Calculated properties

half-Heusler ThNiSn by r²SCAN+rVV10 → B_0 109 GPa
Cu2CdSnTe2S2 (space group C2) by r²SCAN+rVV10 → magnetization M 0.0 μB/atom
Ti2GeN (space group P63/mmc) by r²SCAN → magnetization M 0.0 μB/atom
Bi2 Fe1 Ga1 O6 (space group R3) by r²SCAN → B_0 110 GPa
Al1 H6 Na3 (space group P21/c) by r²SCAN → enthalpy of formation -0.3 eV atom⁻¹; vs experiment: formation enthalpy -238 kJ/mol
CeMn2Si2C (space group P4/mmm) by r²SCAN → max. atomic moment 2.39 μ_B, magnetization 0.00 T, magnitude of the spin polarisation P at the Fermi energy 0.00 %, FM stabilisation energy against the most favourable competing order -50 meV per magnetic atom
CrB-type NiB(130) slab, treated as non-magnetic by r²SCAN → surface energy γ 2.0 J m⁻²
MnCo5Ga2 (space group I4/mmm) by r²SCAN → modulus of rigidity (G) 97 GPa, E 248 GPa